With DFT (LDA), we obtain for TiMo2NbC4 (space group Pmm2) a V/N of 10.1 Å3/atom.
With vdW-DF2, we obtain for Cu3Sn (space group Pm-3m) a V/N of 16.4 Å3/atom. In the lab, Cu3Sn (Cmcm) shows a volume of 14.27 Å³/atom (293 K, diffraction).
Calculations on antiperovskite Lu3AlC (space group Pm-3m) with hybrid DFT (HSE06) yield a V/N of 21.4 Å3/atom.
With DFT (r2SCAN), we obtain for BeZnTe2 (space group P3m1) (-2.25% biaxial strain in the (0001) plane) a V/N of 24.7 Å3/atom.
With MACE-MPA-0 (machine-learned potential), we obtain for tetragonal BaAg2GaS4 (space group I-42m) a V/N of 23.6 Å3/atom.
Calculations on orthorhombic Ag2ScF5 (space group Immm) with r²SCAN+D3(BJ)-ATM yield a V/N of 14.2 Å3/atom.
Calculations on rhombohedral VB3 (space group R-3m) with DFT (r2SCAN) yield a V/N of 8.4 Å3/atom.
With DFT (r2SCAN), we obtain for chalcopyrite BeSnAs2 (space group I-42d) a V/N of 22.3 Å3/atom.
With DFT (PBEsol), we obtain for tetragonal ordered Sc0.5In0.5N (space group I41/amd) (at 7.5 GPa) a V/N of 11.5 Å3/atom.
With TPSSh, we obtain for trigonal tricalcium dinitride (space group P-3m1) (-1.2% biaxial strain in the (10-10) plane) a V/N of 17.3 Å3/atom.
Calculations on Sc3InN4 (space group Pm-3m) (at 7.5 GPa) with optB86b-vdW yield a V/N of 11.3 Å3/atom.
With DFT (PBEsol), we obtain for orthorhombic Ta2HfC3 (space group Immm) a V/N of 11.3 Å3/atom.
Calculations on trigonal Pt3TeSSe4 (space group P3m1) (-1% biaxial strain in the (0001) plane) with rVV10 yield a V/N of 22.0 Å3/atom.
Calculations on tetragonal W2IrRu (space group P4/mmm) with DFT (r2SCAN) yield a V/N of 14.8 Å3/atom.
Calculations on hexagonal diamond Si (space group P63/mmc) (-1.5% biaxial strain in the (10-10) plane) with WC yield a V/N of 19.6 Å3/atom. When unstrained Si (Fd-3m) is measured, the volume is 20.02 Å³/atom (298 K, diffraction).
Calculations on monoclinic Ag3Cd2BiO6 (space group C2/m) (-2% biaxial strain in the (010) plane) with hybrid DFT (HSE06) yield a V/N of 15.5 Å3/atom.
With DFT (r2SCAN), we obtain for trigonal Th2N2Se (space group P-3m1) (+1% uniaxial strain along [1-100]) a V/N of 20.4 Å3/atom.
With DFT (PBEsol), we obtain for cubic HfAu3S4 (space group P-43m) a V/N of 25.4 Å3/atom.
With hybrid DFT (HSE06), we obtain for orthorhombic TaW5 (space group Cmmm) (at 3 GPa) a V/N of 16.0 Å3/atom.
Calculations on tetragonal AgCu2SiS4 (space group I-42m) with DFT (r2SCAN) yield a V/N of 18.7 Å3/atom.
With DFT (PBEsol), we obtain for rhombohedral CaBiO3 (space group R3) (at 10 GPa) a V/N of 13.4 Å3/atom.
Calculations on tetragonal ordered K2S0.5Se0.5 (space group P4/mmm) with DFT (r2SCAN) yield a V/N of 35.8 Å3/atom.
Calculations on monoclinic ScYAl2N4 (space group P2/m) with DFT (r2SCAN) yield a V/N of 10.6 Å3/atom.
With DFT (PBEsol), we obtain for rhombohedral Hf2TaN2 (space group R-3m) a V/N of 13.2 Å3/atom.
Calculations on tetragonal Sr2PtH4 (space group I4/mmm) (+1% biaxial strain in the (001) plane) with optB88-vdW yield a V/N of 15.0 Å3/atom.
With DFT (r2SCAN), we obtain for trigonal TaZr2SiC4 (space group P3m1) (at 4.5 GPa) a V/N of 13.9 Å3/atom.
With PET-OMat-S (machine-learned potential), we obtain for SnSi3 (space group Pmmn) a V/N of 23.8 Å3/atom.
Calculations on monoclinic R-31 (space group P21) (at 1 GPa) with HSE06+D3 yield a V/N of 12.5 Å3/atom. When CH2ClF (P21) at ambient pressure is measured, the volume is 13.39 Å³/atom (30 K, diffraction).
Calculations on BeHgS2 (space group Cm) (+1.5% biaxial strain in the (001) plane) with PET-OMat-S (machine-learned potential) yield a V/N of 20.1 Å3/atom.
With PET-OMAD-S+D3(BJ) (machine-learned potential), we obtain for LiLaNCl (space group R3m) a V/N of 19.1 Å3/atom.
Calculations on cubic YMgAl4 (space group F-43m) with hybrid DFT (HSE06) yield a V/N of 19.6 Å3/atom.
Calculations on tetragonal ordered ZnS0.4Te0.6 (space group I-4m2) with DFT (LDA) yield a V/N of 23.5 Å3/atom.